PET-OMat-S (machine-learned potential) run on GeScSbSe4 (space group I-4m2), -2.4% uniaxial strain along [001] finished: V/N = 24.8 Å^3/atom
rev-vdW-DF2 run on NbMoSe4 (space group P-6m2), +1.5% biaxial strain in the (0001) plane finished: V/N = 21.8 Å^3/atom
PBEsol run on InGaN2 (space group P3m1), +1% biaxial strain in the (0001) plane finished: V/N = 13.5 Å^3/atom
PBE run on B₄N₃Sb (space group Cm, #8) finished: V/N = 11.1 Å^3/atom
PBE run on WMoO₆ (tungsten molybdenum oxide) (space group P4/nmm, #129), biaxial ε∥ = +1%, (110) plane finished: V/N = 14.6 Å^3/atom
PBE run on Hf₂TiSiO₈ (space group Cmm2, #35), biaxial ε∥ = -1%, (100) plane finished: V/N = 10.9 Å^3/atom
PET-OMAD-S (machine-learned potential) run on SnGe (space group P63mc) finished: V/N = 28.5 Å^3/atom
PBEsol run on wurtzite InP (space group P6₃mc, #186), uniaxial strain ε = +0.8% along [11̄00] finished: V/N = 25.5 Å^3/atom; vs measured: unstrained InP (F-43m): volume 25.03 Å³/atom (diffraction)
PET-OMat-S+D3(BJ) (machine-learned potential) run on In₂Ga₅AlN₈ (indium gallium aluminum nitride) (space group Cm, #8), biaxial ε∥ = +3%, (100) plane finished: V/N = 12.9 Å^3/atom
PBE run on Ti₂MoNbRu₄ intermetallic (space group Pmmm, #47) finished: V/N = 15.0 Å^3/atom
PET-MAD-S 1.6 (machine-learned potential) run on α-Mg finished: V/N = 22.8 Å^3/atom; vs measured: volume 23.79 Å³/atom (diffraction)
GFN1-xTB (tight binding) run on B20 CoSi (space group P213), -1.5% biaxial strain in the (001) plane finished: V/N = 11.3 Å^3/atom
PET-OMat-S (machine-learned potential) run on AlB₅P₆ (space group Cm, #8), uniaxial strain ε = -0.8% along [100] finished: V/N = 13.1 Å^3/atom
r²SCAN run on SrAuAs (strontium gold arsenide) (space group P6₃/mmc, #194), biaxial ε∥ = -1.5%, (101̄0) plane finished: V/N = 24.3 Å^3/atom
PET-OMAD-S (machine-learned potential) run on RbSb₂ (rubidium antimonide) (space group Fd3̄m, #227) finished: V/N = 31.7 Å^3/atom
PET-MAD-S 1.6 (machine-learned potential) run on Hf2Nb2Mo2C5 (space group Cm), +1.6% biaxial strain in the (001) plane finished: V/N = 12.5 Å^3/atom
rev-vdW-DF2 run on Ga₂NP (space group P6̄m2, #187) finished: V/N = 17.8 Å^3/atom
PBEsol run on Au₅Ag₃Sn₈ intermetallic (space group P3̄m1, #164) finished: V/N = 22.4 Å^3/atom
optB88-vdW run on RbLiTa2O6 (space group Pmm2), +2% uniaxial strain along [100] finished: V/N = 13.0 Å^3/atom
r²SCAN run on B₃NAs₂ (space group Imm2, #44) finished: V/N = 10.8 Å^3/atom
SevenNet-0 (machine-learned potential) run on Co₂Pd₃Ni₃Ge₈ (cobalt palladium nickel germanide) (space group Pm, #6), biaxial ε∥ = +0.8%, (100) plane finished: V/N = 14.6 Å^3/atom
PBEsol run on LiCrO₂ (lithium chromium oxide) (space group C2/m, #12) finished: V/N = 8.5 Å^3/atom; vs measured: LiCrO2 (R-3m): volume 8.76 Å³/atom (diffraction)
PET-OMAD-S+D3(BJ) (machine-learned potential) run on GaAl6SbAs6 (space group Imm2) finished: V/N = 23.0 Å^3/atom
r²SCAN run on Ba₂ZrNbO₆ (barium zirconium niobium oxide) (space group P4/mmm, #123) finished: V/N = 14.3 Å^3/atom
PET-OMAD-S (machine-learned potential) run on PbIn intermetallic (space group R3̄m, #166) finished: V/N = 28.0 Å^3/atom
r²SCAN run on CdZn2O3 (space group P3m1) finished: V/N = 13.3 Å^3/atom
LDA run on Sn₂WReS₈ (tin tungsten rhenium sulfide) (space group Pmm2, #25) (remark: doubtful: the cells may differ in a second way, such as a distortion that only some of them made, so their differences needn't come from the stated change) finished: V/N = 19.4 Å^3/atom
PET-OMat-S (machine-learned potential) run on Sn6SiO8 (space group P63mc), +0.5% uniaxial strain along [0001] finished: V/N = 19.1 Å^3/atom; vs measured: unstrained Sn6SiO8 (P63mc): volume 18.77 Å³/atom (diffraction)
MACE-MPA-0+D3(BJ) (machine-learned potential) run on LaP5 (space group P21/m), +1.5% biaxial strain in the (001) plane (remark: doubtful: it relaxed to a cell whose proportions differ from the given one's by over 8%) finished: V/N = 19.6 Å^3/atom
SevenNet-0 (machine-learned potential) run on BaAg₂Se₂ (barium silver selenide) (space group I4/mmm, #139), biaxial ε∥ = -1%, (001) plane finished: V/N = 25.2 Å^3/atom
PBEsol run on InScGaAlO₆ (space group R3, #146), uniaxial strain ε = -0.75% along [0001] finished: V/N = 10.5 Å^3/atom
r²SCAN run on Mn3Ga (space group Pm-3n) (remark: doubtful) finished: V/N = 15.4 Å^3/atom